Task: estimate the r2SCAN result for NaCl-type SbY.
Answer: net magnetic moment μ 0.00 μ_B/atom

Q: What does r2SCAN give for intermetallic Li2SrMg2 (space group R-3m)?
A: The net magnetic moment μ is 0.00 μ_B/atom.

Q: What does r2SCAN give for AsNb9O25 (space group I-4)?
A: The net magnetic moment μ is 0.00 μ_B/atom.

Q: What does r2SCAN give for SrIrO4 (strontium iridium oxide) (space group C2/c)?
A: The net magnetic moment μ is 0.00 μ_B/atom.

Q: What does r²SCAN+rVV10 give for intermetallic Ba8AgGa2 (space group C2/m) (remark: the magnetic order is undecided)?
A: The net magnetic moment μ is 0.34 μ_B/atom.

Task: estimate the r²SCAN+rVV10 result for ZnRh2O4 (space group Fd-3m).
Answer: net magnetic moment μ 0.00 μ_B/atom

Q: What does r2SCAN give for intermetallic Ru8Ir (space group I4/mmm)?
A: The net magnetic moment μ is 0.85 μ_B/atom.

Q: What does r2SCAN give for N3O2Zr8 (space group C2/m)?
A: The net magnetic moment μ is 0.00 μ_B/atom.

Q: What does r2SCAN give for Ag2MgMnO4 (silver magnesium manganese oxide) (space group P2/c)?
A: The net magnetic moment μ is 0.00 μ_B/atom.

Q: What does r2SCAN give for PtSeO4 (space group P42/m)?
A: The net magnetic moment μ is 0.00 μ_B/atom.

Task: estimate the r²SCAN+rVV10 result for GePr4SbTe2 (space group P2/m) (remark: 4f moments left out).
Answer: net magnetic moment μ 0.00 μ_B/atom

Task: estimate the r²SCAN+rVV10 result for Ti2NbPd (space group P4/mmm).
Answer: net magnetic moment μ 0.00 μ_B/atom

Q: What does HSE06 give for As2MgO8Zn2 (space group P2_1/c)?
A: The net magnetic moment μ is 0.00 μ_B/atom.

Q: What does r2SCAN give for MgPt7Ge2 (magnesium platinum germanide) (space group I4/mmm)?
A: The net magnetic moment μ is 0.00 μ_B/atom.

Q: What does HSE06 give for Sr3Sc4O9 (strontium scandium oxide) (space group R3)?
A: The net magnetic moment μ is 0.00 μ_B/atom.

Q: What does r2SCAN give for Ba2Zr7O16 (space group R-3)?
A: The net magnetic moment μ is 0.00 μ_B/atom.

Q: What does HSE06 give for InNbO4 (indium niobium oxide) (space group P2/c)?
A: The net magnetic moment μ is 0.00 μ_B/atom.

Task: estimate the r2SCAN result for intermetallic MgNi5Be4 (space group P4/mmm).
Answer: net magnetic moment μ 0.00 μ_B/atom

Task: estimate the r2SCAN result for AsCdGeP (space group I2_12_12_1).
Answer: net magnetic moment μ 0.00 μ_B/atom

Task: estimate the r2SCAN result for intermetallic MgZr3 (space group Cmcm).
Answer: net magnetic moment μ 0.00 μ_B/atom

Q: What does r2SCAN give for PbTaS2 (space group P63/mmc)?
A: The net magnetic moment μ is 0.00 μ_B/atom.

Q: What does r2SCAN give for LiTl4F5 (lithium thallium fluoride) (space group I4/m)?
A: The net magnetic moment μ is 0.00 μ_B/atom.

In experiments on BO3V (R-3c), the saturation moment per atom is 0.362 μB (single crystal, static magnetisation).
Q: What does r²SCAN+U give for calcite-type BO3V (space group R-3c)?
A: The net magnetic moment μ is 0.40 μ_B/atom.

Task: estimate the r2SCAN result for intermetallic Ca2Cu15Zn2 (space group R-3m).
Answer: net magnetic moment μ 0.00 μ_B/atom